First-principles data

1. Nd3TiSb5 (P6_3/mcm): r2SCAN meta-GGA theoretical density 7.46 g/cm3, formation energy ΔE_cp relative to the most competing phases 43 meV/atom, density of states at the Fermi energy 0.35 per eV per atom
2. Sc2MgHf (Pmm2): r²SCAN+rVV10 (remark: the magnetic order is undecided) net spin moment 0.07 μB/atom
3. LiPd7As2 (I4/mmm): r2SCAN meta-GGA elastic shear modulus 45 GPa, Young's modulus of elasticity 121 GPa
4. CaFe2O4-type MgAl2O4: r2SCAN meta-GGA position of the hole polaron level relative to the valence band edge 2.90 eV, E_ST (hole) 0.997 eV
5. Nb2Si (I4/mcm): r²SCAN with the RPA's correction RPA-corrected average energy of a set of vacancies 2.87 eV
6. KNa2GdI6 (C2): an estimate of Ce³⁺'s light (r²SCAN+U ΔSCF and a learned potential's force constants) estimated Ce³⁺ Stokes shift 0.08 eV, estimated FWHM of each of the two Ce³⁺ emission bands at 300 K 110 meV
7. Nb2MoB2 (P4/mbm): DFT (PBEsol) area-averaged γ of the equilibrium crystal shape (ECS) 3.48 J/m^2, area fraction of the dominant facet family in the Wulff shape 40 %, flatness of the Wulff construction 1.01, elongation of the Wulff shape 1, Wadell sphericity of the Wulff polyhedron 0.96, formation energy of a 5-nanometer particle -0.381 eV per atom
8. Hf4TiRhSb2 (I4/mcm), no spin: r2SCAN meta-GGA theoretical density 11.47 g/cm3, crystal binding energy relative to isolated atoms 5.75 eV per atom, density of states at the Fermi energy 1.135 per eV per atom
9. Hg7Cd8PtSe8S8 (P1): r²SCAN+rVV10 B_0 56 GPa
10. Ti4V2Ge5 (Ibam): r2SCAN meta-GGA theoretical density 6.58 g/cm3, formation energy ΔE_cp relative to the most competing phases -11 meV/atom, crystal binding energy relative to isolated atoms 4.96 eV per atom, density of states at the Fermi energy 0.52 per eV per atom
11. LiBiGe3Te5 (0001) surface (R3m): r²SCAN+rVV10 surface energy 0.39 J/m^2
12. CsTe4 (P21/c), (001) surface: HSE06, as a correction to r²SCAN+rVV10 (remark: about 0.4 eV less on a face of like energy) ionisation potential at the HSE06 level 3.91 eV, depth of the HSE06 conduction band edge below the vacuum level at the most stable surface 3.02 eV
13. Ba2Cu3VS6 (C2/c): r2SCAN meta-GGA theoretical density 4.46 g/cm3, formation energy ΔE_cp relative to the most competing phases 23 meV/atom, crystal binding energy relative to isolated atoms 4.44 eV per atom
14. Sm2GaTe (Cmcm), neutral Ga vacancy, Ga-rich: r2SCAN meta-GGA ΔE_f 2.62 eV
15. K2CaPbO4 (P2/m): r2SCAN meta-GGA r2SCAN-calculated ε_inf 3.80
16. Zn3BeS4 (R3m): an optimally tuned hybrid with spin-orbit coupling theoretical VBM–CBM gap 4.60 eV